Compound; Space group; Case; Functional; Remark; Result; expt.
HP1-SiS2; P21/c, No. 14; uniaxial strain ∥ [001]: -3.6%; vdW-DF-C09; doubtful; hole mass (harmonic mean over directions) 1.132 m_e; -
Ga2Sc3N5; C2/m, No. 12; (010) in-plane biaxial strain of +2%; r2SCAN meta-GGA; -; "hole mass (harmonic mean over directions) 0.474 m_e; energy relative to the unstrained cell 10.17 meV/atom; mean in-plane stress, positive in tension 7.389 GPa"; -
SiH4; C2/c, No. 15; under 2 GPa; rev-vdW-DF2; -; hole mass (harmonic mean over directions) 1.031 m_e; -
NaBiSn2O6; Cmm2, No. 35; -; BLYP; doubtful; hole mass (harmonic mean over directions) 1.775 m_e; -
RbKHgTe; F-43m, No. 216; -; DFT (PBEsol); -; "hole mass (harmonic mean over directions) 0.550 m_e; shear modulus (Hill average) 9.59 GPa; Young's modulus (Hill average) 24.12 GPa; elastic constant C11 25.37 GPa; elastic constant C12 12.11 GPa"; -
PbCdSnSe3; P3m1, No. 156; -; r2SCAN meta-GGA; -; hole mass (harmonic mean over directions) 0.365 m_e; -
Mg2CdZnS4; P3m1, No. 156; (0001) in-plane biaxial strain of -1.2%; TASK; -; hole mass (harmonic mean over directions) 0.754 m_e; -
PbTiAs2O8; C2/m; +4.5% biaxial strain in the (010) plane; MGGAC; doubtful; hole mass (harmonic mean over directions) 2.307 m_e; -
KAg3ZrSe2S2; Cmm2; +2% biaxial strain in the (001) plane; r2SCAN meta-GGA; -; "hole mass (harmonic mean over directions) 0.800 m_e; energy relative to the unstrained cell 3.922 meV/atom; mean in-plane stress, positive in tension 1.137 GPa"; -
Ba2CdAs2; Ibam, No. 72; in the unit cell of Ba2MgAs2; r2SCAN meta-GGA; -; hole mass (harmonic mean over directions) 0.514 m_e; -
C4H6Cl10Sn4; P-1; -; DFT-LDA; doubtful; hole mass (harmonic mean over directions) 2.634 m_e; -
LuTaO4; Cmc21; +3% uniaxial strain along [001]; LAK; -; hole mass (harmonic mean over directions) 2.071 m_e; -
Pb4H8N2S2; C2/c, No. 15; in the unit cell of Sn4H8N2S2; r²SCAN+rVV10+SOC; -; hole mass (harmonic mean over directions) 0.853 m_e; -
C12H36Cl12O6S6Tc3; P-1, No. 2; under 3 GPa; r2SCAN meta-GGA; doubtful; hole mass (harmonic mean over directions) 4.562 m_e; -
ZnPbSeTe; P3m1, No. 156; -; r2SCAN meta-GGA; -; hole mass (harmonic mean over directions) 0.361 m_e; -
C4H16B5NO11; P1, No. 1; (001) in-plane biaxial strain of +1.5%; HSE06+D3; doubtful; hole mass (harmonic mean over directions) 8.064 m_e; -
C7H4NiO2S7; C2/c, No. 15; under 1 GPa; r2SCAN meta-GGA; doubtful; hole mass (harmonic mean over directions) 5.172 m_e; -
BaSrSn2F12; R-3m; -; DFT (PBEsol); doubtful; hole mass (harmonic mean over directions) 3.184 m_e; -
RuO4; C2/c, No. 15; (100) in-plane biaxial strain of -3%, no out-of-plane cell relaxation; rev-vdW-DF2; doubtful; hole mass (harmonic mean over directions) 2.355 m_e; -
Rb3KCu2As2; Pm; -; AM05; doubtful; hole mass (harmonic mean over directions) 1.955 m_e; -
H8TiN2F6; P-3m1, No. 164; -; SG4; doubtful; hole mass (harmonic mean over directions) 5.447 m_e; -
C4H6N2S3; P21/c; -; HSE06+D3; doubtful; hole mass (harmonic mean over directions) 4.644 m_e; -
LiTaRhTl; F-43m, No. 216; -; vdW-DF-C09; -; "hole mass (harmonic mean over directions) 0.403 m_e; shear modulus (Hill average) 57.94 GPa; Young's modulus (Hill average) 154.5 GPa; elastic constant C11 204.4 GPa; elastic constant C12 129.1 GPa"; -
C8H8ClNO6; P-1, No. 2; under 2 GPa; rVV10; doubtful; hole mass (harmonic mean over directions) 3.493 m_e; -
TeO2; C2/c, No. 15; +4.5% [100]/[010] shear strain; r²SCAN+rVV10; -; "hole mass (harmonic mean over directions) 0.965 m_e; energy relative to the unstrained cell 1.779 meV/atom; shear stress 0.826 GPa"; -
LiAcFeH6; P3m1; -1.5% uniaxial strain along [0001]; DFT (PBEsol); doubtful; hole mass (harmonic mean over directions) 6.250 m_e; -
C6H6N2O5; P21/c, No. 14; under 4 GPa; rVV10; doubtful; hole mass (harmonic mean over directions) 7.679 m_e; -
Ba2SbBr; R-3m; -; EV93; doubtful; hole mass (harmonic mean over directions) 0.862 m_e; -
Mg3S2Se; R3m; -; DFT (PBEsol); -; hole mass (harmonic mean over directions) 0.661 m_e; -
Sc2AlNbO7; C2/m; C2/m order with 100% unlike pairs; DFT (PBEsol); doubtful; hole mass (harmonic mean over directions) 4.064 m_e; -
NiCO3; R-3c; +2% uniaxial strain along [1-100]; DFT (PBEsol); not the ground state; "hole mass (harmonic mean over directions) 1.853 m_e; largest spin moment on one atom 1.593 μB; energy relative to the unstrained cell 2.406 meV/atom; uniaxial stress, positive in tension 4.634 GPa"; NiCO3 (R-3c): ordered moment = 1.9 μB (for Ni, at 4.5 K, by neutron diffraction, on a powder)
InPO4; P6222; -; HSE06 hybrid DFT; doubtful; hole mass (harmonic mean over directions) 2.552 m_e; -